First-principles data

| crystal | symmetry | experiment | method | V/N [A^3/atom] |
|---|---|---|---|---|
| manganese iron silicide (Mn2FeSi) | F-43m, no. 216 | - | r²SCAN | 11.3 |
| francium lanthanum mercury sulfide (FrLaHgS3) | Cmcm, no. 63 | - | r2SCAN+rVV10 | 30.9 |
| barium lanthanum bismuth oxide (Ba3LaBi2O9) | P-3m1, no. 164 | - | r²SCAN | 17.2 |
| AgAu5In | C2/c | - | r²SCAN | 19.3 |
| TlOsH2Br8 | C2/m | - | r2SCAN+rVV10 | 27.9 |
| Zr | Ibam | Zr (Im-3m): volume = 23.72 Å³/atom (diffraction) | r²SCAN | 23.5 |
| Y3RhAu2In3 intermetallic | P-62m, no. 189 | - | r²SCAN | 22.2 |
| vanadium sulfide (VS) | P-6m2, no. 187 | VS (P63/mmc): volume = 14.21 Å³/atom (diffraction) | r²SCAN | 13.3 |